Simulation summary

With vdW-DF, we obtain for the (010) surface plane of monoclinic Ca-Pd-Bi compound Ca₂Pd₂Bi (space group #15) (film 8.5 angstroms in thickness) a theoretical bandgap of 0.00 eV.

Calculations on Te at the vanadium position in ilmenite-type CuO₃V (space group #148) (site fraction 1/8) with r2SCAN meta-GGA yield a theoretical widest band gap in the vicinity of the Fermi level of 0.397 eV and a theoretical occupied-unoccupied gap of 0.000 eV.

With TM, we obtain for the (11-20) surface plane of hexagonal hafnium telluride (HfTe) (space group #187) (film 7.4 angstroms in thickness) an ionization energy of 3.70 eV.

Calculations on a (110) slab of Mg-Y-Au-Cu compound MgYAuCu (approximately 7 Å thick, with Ag on the outermost Au sites) with r2SCAN meta-GGA yield a work function of 3.44 eV.

With DFT (PBEsol), we obtain for a neutral Se-on-Hg antisite (next to 4 Te) in Hg2SeTe (space group R3m) (32-atom cell, from the pure elements) an E_f of 1.39 eV.

With DFT-LDA, we obtain for the neutral Ge vacancy (site 9 of 10) in triclinic tin germanide (SnGe₅) (space group #1) (36-atom cell, Ge-rich growth conditions) (remark: doubtful: it includes the strain energy of another functional's geometry) an E_f of 1.56 eV.

Calculations on the (111) surface plane of cubic lanthanum indium nitride (La₆In₂N) (space group #225) (film 5.8 angstroms in thickness) with r2SCAN+SOC yield a density of states N(E) averaged over approximately EF ± 0.2 eV of 1.325 states/eV per atom.

Calculations on orthorhombic AlB₇Sb₈ (space group #44) with HSE06 hybrid DFT yield a mean B–neighbor distance (4 nearest neighbors) of 2.303 Å.

With DFT (PBEsol), we obtain for the (10-10) surface plane of hexagonal titanium niobium germanide (TiNbGe) (space group #189) (film 11.9 angstroms in thickness) a density of states N(E) averaged over approximately EF ± 0.2 eV of 0.832 states/eV per atom.

Calculations on the (11-20) surface plane of rhombohedral Al₃As₃InP (space group #160) (film 4.1 angstroms in thickness) with HSE06 hybrid DFT yield a surface formation energy of 0.61 J m-2.

With r2SCAN meta-GGA, we obtain for the neutral vanadium vacancy (next to 4 Al and 10 V) in orthorhombic V-Al compound V₃Al (space group #65) (36-site supercell) a density of states N(E) averaged over approximately EF ± 0.4 eV of 1.095 states/eV per atom.

With optB88-vdW, we obtain for Cs4Bi2O5 (space group Cm) (remark: doubtful) a hole effective mass mh* harmonically averaged over directions of 4.535 m_e.

With PET-MAD-S 1.6 (machine-learned potential), we obtain for rhombohedral rubidium potassium zinc phosphide (Rb₂K₂ZnP₂) (space group #160) an isotropic aggregate VS of 1.808 km/s and a θD from the mean sound velocity of 181.9 K.

Calculations on the (001) surface plane of TiSi2-type Ge₂Ti (film 8.7 angstroms in thickness) with r2SCAN+rVV10 yield a work function of 4.14 eV.

Calculations on a two-dimensional structure of monoclinic I₂SSb₂Se (space group #6) (2 ML) with PBEsol+D3(BJ) (remark: doubtful) yield an ionization energy of 5.61 eV.

Calculations on rhombohedral scandium indium selenide (Sc₂InSe) (space group #166) with DFT-LDA yield a density of states N(E) averaged over approximately EF ± 0.4 eV of 0.525 states/eV per atom.

Calculations on the (100) surface plane of tetragonal Mo-Pt-Ni compound MoPtNi₂ (space group #119) (film 3.6 angstroms in thickness) with r2SCAN+rVV10 yield a density of states N(E) averaged over approximately EF ± 0.2 eV of 1.198 states/eV per atom.

Calculations on the (010) surface plane of orthorhombic Pd-Au compound Pd₄Au₃ (space group #71) (film 9.9 angstroms in thickness) with PET-MAD-S 1.6 (machine-learned potential) yield a surface formation energy of 1.53 J m-2.

Calculations on tetragonal copper mercury gallium sulfide (CuHg₂GaS₄) (space group #121) with r2SCAN meta-GGA yield a volume of 22.1 A^3/atom.

Calculations on the neutral P vacancy (site 6 of 8) in triclinic indium gallium aluminum phosphide (InGa₆AlP₈) (space group #1) (32-site supercell) with r2SCAN meta-GGA yield an average outward displacement of the defect's nearest neighbors of -0.192 Å and a largest displacement of a host atom of 0.662 Å.

With MACE-MPA-0 (machine-learned potential), we obtain for Ni at the Ir position in tetragonal Hf-Mn-Ir compound Hf₂MnIr (space group #123) (site fraction 1/8) a ΔE_sub of 1.02 eV.

With PBE0, we obtain for Zn at the Sn position in 4H-S₂Sn (site fraction 1/8) a theoretical widest band gap in the vicinity of the Fermi level of 1.030 eV, a theoretical occupied-unoccupied gap of 0.000 eV, a total spin moment per cell of 2 Bohr magnetons and a maximum spin magnetic moment on a single atom of 0.213 Bohr magnetons. When undoped S2Sn (4-layer polytype, P63mc) is measured, the band gap is 2.22 eV (optical absorption).

With r2SCAN meta-GGA, we obtain for the neutral Mo vacancy (site 1 of 3) in triclinic hafnium tantalum molybdenum carbide (Hf₂Ta₃Mo₃C₈) (space group #1) (32-atom cell, μi = μi(pure element)) an E_f of 2.76 eV.

Calculations on Hf at the Zr position (site 1 of 2) in monoclinic zirconium molybdenum ruthenium silicide (Zr₃MoRu₂Si₃) (space group #8) (site fraction 1/9) with r2SCAN meta-GGA yield an a of 6.958 Å, a cell length b of 11.86 Å, a c-axis length of 3.500 Å, an average of the 11 shortest interatomic distances from the doping site of 2.868 Å and a ΔV_atom/V_atom of -0.285 %.

With r2SCAN meta-GGA, we obtain for a (0001) slab of cobalt aluminum germanide (Co₂AlGe₂) (~9 Å thick, indexed on the ordered crystal's axes, outermost Ge replaced by Si) a density of states N(E) averaged over approximately EF ± 0.2 eV of 0.295 states/eV per atom.

With HSE06 hybrid DFT, we obtain for Au at the Ag position (10-fold site) in monoclinic strontium silver oxide (SrAgO₂) (space group #12) (site fraction 1/6) (remark: doubtful: it includes the strain energy of another functional's geometry) a ΔE_sub of 0.09 eV.

Calculations on Pt at the Al position (6-fold site) in sillimanite (Al₂O₅Si) (space group #62) (site fraction 1/8) with r2SCAN+rVV10 yield a theoretical widest band gap in the vicinity of the Fermi level of 1.397 eV and a theoretical occupied-unoccupied gap of 1.397 eV. In the lab, undoped Al2O5Si (Pnma) shows a band gap of 9.1 eV (single crystal, XPS valence edge plus core-level electron energy loss onset).

With HISS, we obtain for the (100) surface of RbAu2AsS4 (space group I222) (9.3 Å film) an ionization energy of 6.40 eV.

Calculations on Li2CaMgBr6 (space group R3) with r2SCAN meta-GGA yield a volume of 26.0 A^3/atom.

With HISS, we obtain for Pb substituting for In in In2MnTeO8 (space group Cmmm) (1 in 4) (remark: doubtful) a theoretical widest band gap in the vicinity of the Fermi level of 1.094 eV.

Calculations on Rb at the Ba position (site 1 of 2) in 9R-BaO₃Ru (space group #166) (16.7% Rb doping) with SOGGA yield a density of states N(E) averaged over approximately EF ± 0.4 eV of 0.573 states/eV per atom.

Calculations on Ca at the Mg position in cubic rubidium magnesium manganese fluoride (Rb₂MgMnF₆) (space group #225) (site fraction 1/4) with r2SCAN meta-GGA yield a total spin moment per cell of 20 Bohr magnetons and a maximum spin magnetic moment on a single atom of 4.458 Bohr magnetons.